DFT results

According to DFT-PBEsol, a sheet of MoSSe (+1.5% biaxial strain in its plane) (remark: doubtful) has an ionization potential (IP) of 5.49 eV.
According to DFT-PBEsol, cubic LaAlO3 (biaxially strained by +0.5% in the (001) plane) has a ρ of 6.600 g/cm^3, a mean nearest-neighbor separation of 2.041 Å, a shortest Al–neighbor distance in the first coordination shell of 1.877 Å, a longest center-to-vertex distance in the Al coordination polyhedron of 1.893 Å and a perpendicular strain ε⊥ along the (001) normal of -0.352 %. Measurements on unstrained LaAlO3 (perovskite, R-3c) find a density of 6.532 g/cm³ (from unit-cell volume).
According to PET-OMAD-S (machine-learned potential), ZrHfC2 (space group P4/mmm) (on the lattice of ZrTiC2) has a C44 of 128.7 GPa, a Poisson's ratio νH in the Hill approximation of 0.254, a polycrystalline longitudinal sound velocity of 7.216 km s⁻¹, an isotropic aggregate VS of 4.143 km s⁻¹ and a ΘD (elastic) of 608.5 K.
According to DFT-PBE, ordered Sn0.75Si0.25Se2 (space group C2/m) (remark: doubtful: it includes the strain energy of another functional's geometry) has an E_form of -0.14 eV atom⁻¹.
According to WC, Mg3Cd5O8 (space group Pm) (remark: doubtful: the gap is so narrow that the bands may be inverted) has an electron effective mass m* of 0.12 m0.
At the rev-vdW-DF2 level, sphalerite ZnTe shows an E_form of -0.42 eV atom⁻¹. Experiment gives ZnTe (F-43m) a formation enthalpy of -120 kJ/mol (298 K, thermochemical tables).
At the DFT-PBE level, Y2Sc3N5 (space group R-3m) (remark: doubtful: it includes the strain energy of another functional's geometry) shows an E_form of -2.01 eV atom⁻¹.
At the DFT-r2SCAN level, La3NbO7 (space group Cmcm) (+2.4% strain along the [100] axis, no transverse cell relaxation) (remark: doubtful) shows an electron effective mass m* of 1.51 m0.
At the SevenNet-0 (machine-learned potential) level, CoIr2NiSi4 (space group Pm) (-1.5% (001) biaxial strain, out-of-plane dimension fixed) shows an energy difference ΔE with respect to the unstrained lattice of 8.306 meV/atom and a direction-averaged in-plane stress σip (positive for tension) of -6.916 GPa.
According to DFT-PBEsol, ordered Ge0.75Si0.25 (space group P6_3mc) (under +1.5% shear between [0001] and [1-100]) has a lowest zone-center optical phonon frequency (negative if imaginary) of 49.69 cm^-1.
According to DFT-PBEsol, anti-rutile Ti2N (uniaxial [100] strain of -1.5%) has a density of states N(E) averaged over approximately EF ± 0.2 eV of 0.490 states/eV per atom.
At the GW (G0W0@PBE) level, YTaO4 (space group P-4m2) shows a calculated band-gap energy of 3.78 eV. In the lab, YTaO4 (P2/c) shows an optical gap of 5.1 eV (at an unstated temperature, from absorption and luminescence, on a powder).
At the WC level, vacancy-ordered double perovskite K2SnCl6 (space group Fm-3m) (remark: doubtful: it includes the strain energy of another functional's geometry) shows an energy relative to the P4/mnc phase of 5.17 meV/atom.
According to GLLB-SC, Ge3Si3N8 (space group C2) (+1% uniaxial strain along [100], other dimensions held) (remark: doubtful) has a reciprocal of the direction-averaged inverse hole effective mass of 1.723 m0.
According to SevenNet-l3i5+D3(BJ) (machine-learned potential), 4H-SiC (initial structure: P63mc) has an average volume per atom of 10.3 A^3/atom. In experiments on SiC (R3m), the volume is 10.35 Å³/atom (diffraction).
According to DFT (LDA), Hf3Pt (space group P6_3/mmc) (at a pressure of 2.5 GPa) has a density of states N(E) averaged over approximately EF ± 0.2 eV of 1.022 states/eV per atom.
According to EAM (force field), CuAl2-type Ta2Ni has an average volume per atom of 15.4 A^3/atom. Experiment gives it a volume of 15.69 Å³/atom (diffraction).
At the HSEsol level, ScNbO4 (space group Cmmm) (under +2.4% shear between [100] and [001]) shows a calculated minimum direct band gap of 3.591 eV. Experiment gives unstrained ScNbO4 (monoclinic wolframite-type, P2/c) a band gap of 4.8 eV (powder, UV-vis diffuse reflectance).
At the DFT-PBEsol level, Ti3VO6 (space group R3) (uniaxial [11-20] strain of +0.75%) (remark: doubtful) shows a density of states N(E) averaged over approximately EF ± 0.2 eV of 0.275 states/eV per atom.
According to SevenNet-l3i5 (machine-learned potential), PbSnO2S (space group P4/mmm) (remark: without LO-TO splitting) has a highest optical phonon frequency at Γ of 572 cm^-1.
At the DFT-PBEsol level, KNbF6 (space group P42/mcm) shows an average volume per atom of 16.9 A^3/atom. Experiment gives KNbF6 (P-4c2) a volume of 16.85 Å³/atom (diffraction).
At the DFT (LDA) level, Cs2Mg5Sn3 (space group I4/mmm) shows an average volume per atom of 29.4 A^3/atom.
According to DFT-HSE06, SnC (space group P6_3mc) has a calculated band-gap energy of 1.68 eV.
According to DFT-PBEsol, Ni2AuSn (space group Pm-3m) (remark: doubtful: it includes the strain energy of another functional's geometry) has an E_form of -0.09 eV atom⁻¹.